{"compound": "Mg2Li2CO", "space_group": "R3m, no. 160", "system": "pressure: 3 GPa", "method": "PBEsol", "volume per atom [Å³ per atom]": 10.9}
{"compound": "chalcopyrite copper indium diselenide", "space_group": "I-42d, no. 122", "system": "[110] axis strained uniaxially by +2.25%", "method": "PBEsol+D3(BJ)", "volume per atom [Å³ per atom]": 23.5, "experimental value": "unstrained CuInSe2 (I-42d): volume 24.30 Å³/atom (293 K, diffraction)"}
{"compound": "VNb2Hf2C5", "space_group": "R3m, no. 160", "system": "pressure: 4.5 GPa", "method": "PET-MAD-S 1.6 (machine-learned potential)", "volume per atom [Å³ per atom]": 11.1}
{"compound": "calcite lutetium borate", "space_group": "R-3c, no. 167", "method": "CHGNet 0.3.0 (machine-learned potential)", "volume per atom [Å³ per atom]": 11.3, "experimental value": "volume 11.31 Å³/atom (diffraction)"}
{"compound": "ZrO2", "space_group": "C2/m", "method": "MACE-MPA-0 (machine-learned potential)", "volume per atom [Å³ per atom]": 15.4, "experimental value": "ZrO2 (P21/c): volume 11.73 Å³/atom (298 K, diffraction)"}
{"compound": "hexagonal indium nitride", "method": "PW91", "volume per atom [Å³ per atom]": 15.9, "experimental value": "volume 15.39 Å³/atom (diffraction)"}
{"compound": "Co3SeSn2Te", "space_group": "R3m, no. 160", "system": "under biaxial strain of -1.5% in the (10-10) plane", "method": "PET-OMat-S (machine-learned potential)", "volume per atom [Å³ per atom]": 17.6}
{"compound": "PbMgSSe", "space_group": "Pmm2", "method": "PBEsol", "volume per atom [Å³ per atom]": 29.9}
{"compound": "ordered ZnS0.625Se0.375", "space_group": "P3m1, no. 156", "system": "under biaxial strain of +1% in the (0001) plane", "method": "r2SCAN", "volume per atom [Å³ per atom]": 21.0}
{"compound": "CuAl2-type NiTa2", "method": "PET-OMat-S (machine-learned potential)", "volume per atom [Å³ per atom]": 15.6, "experimental value": "volume 15.69 Å³/atom (diffraction)"}
{"compound": "AlYIn2N4", "space_group": "Pm, no. 6", "method": "PBEsol", "volume per atom [Å³ per atom]": 14.5}
{"compound": "antiperovskite tetracobalt nitride", "system": "[111] axis strained uniaxially by +0.8%", "method": "PBEsol", "volume per atom [Å³ per atom]": 9.9}
{"compound": "cubic HfO2", "space_group": "Fm-3m", "method": "revPBE", "volume per atom [Å³ per atom]": 11.2, "experimental value": "volume 11.15 Å³/atom (diffraction)"}
{"compound": "NbLi2AsO6", "space_group": "R3, no. 146", "system": "[0001] axis strained uniaxially by +1.5%", "method": "PET-OMat-S+D3(BJ) (machine-learned potential)", "volume per atom [Å³ per atom]": 10.4}
{"compound": "BaCa7Zn4S12", "space_group": "Pm", "method": "PBE", "volume per atom [Å³ per atom]": 22.3}
{"compound": "Hf5Nb3C8", "space_group": "P4/mmm", "system": "+1.5% biaxial strain in the (100) plane", "method": "PET-MAD-S 1.6 (machine-learned potential)", "volume per atom [Å³ per atom]": 12.3}
{"compound": "InSc2Y9N12", "space_group": "C2/m, no. 12", "system": "[001] axis strained uniaxially by +3%", "method": "PBE", "volume per atom [Å³ per atom]": 14.3}
{"compound": "ordered Mg0.5Zn0.5O", "space_group": "R-3m, no. 166", "method": "PBE+U+D3(BJ)-ATM", "volume per atom [Å³ per atom]": 9.7}
{"compound": "Ge2STe", "space_group": "Pm", "method": "PET-OMAD-S (machine-learned potential)", "volume per atom [Å³ per atom]": 24.3}
{"compound": "AlGa2InSb4", "space_group": "Cm, no. 8", "method": "LDA", "volume per atom [Å³ per atom]": 29.7}
{"compound": "NbMo3O8", "space_group": "P2/m, no. 10", "method": "r2SCAN", "volume per atom [Å³ per atom]": 11.6}
{"compound": "AgNbZrLi", "space_group": "Pmm2, no. 25", "method": "PBE", "volume per atom [Å³ per atom]": 18.3}
{"compound": "GaNiMg2Na2", "space_group": "Fmmm, no. 69", "method": "PBE", "volume per atom [Å³ per atom]": 21.2}
{"compound": "erbium disilicide", "space_group": "P6/mmm, no. 191", "system": "under biaxial strain of -3% in the (0001) plane", "method": "PBEsol", "volume per atom [Å³ per atom]": 17.2}
{"compound": "SnSi5C2Ge4", "space_group": "Cm", "system": "+1.6% uniaxial strain along [100]", "method": "PET-MAD-S 1.6 (machine-learned potential)", "volume per atom [Å³ per atom]": 18.2}
{"compound": "ordered Ga0.5Al0.5As", "space_group": "P3m1, no. 156", "method": "PBEsol", "volume per atom [Å³ per atom]": 22.8}
{"compound": "PtAu2CdZn4", "space_group": "R-3m", "method": "MACE-MPA-0 (machine-learned potential)", "volume per atom [Å³ per atom]": 16.3}
{"compound": "CdBaOS", "space_group": "Cmcm, no. 63", "method": "MACE-MPA-0 (machine-learned potential)", "volume per atom [Å³ per atom]": 22.5}
{"compound": "HgZnAl6", "space_group": "P4/mmm", "system": "-2.4% biaxial strain in the (110) plane", "method": "PET-OMat-S (machine-learned potential)", "volume per atom [Å³ per atom]": 17.3}
{"compound": "3R-gallium selenide", "system": "under biaxial strain of +0.8% in the (0001) plane", "method": "SevenNet-0+D3(BJ) (machine-learned potential)", "volume per atom [Å³ per atom]": 25.1, "experimental value": "unstrained GaSe (P63/mmc): volume 24.13 Å³/atom (diffraction)"}
{"compound": "CoAgCu", "space_group": "P3m1", "method": "PBE", "volume per atom [Å³ per atom]": 13.8}
{"compound": "LaYGa2O6", "space_group": "P4/mmm", "method": "PET-OMat-S (machine-learned potential)", "volume per atom [Å³ per atom]": 11.6}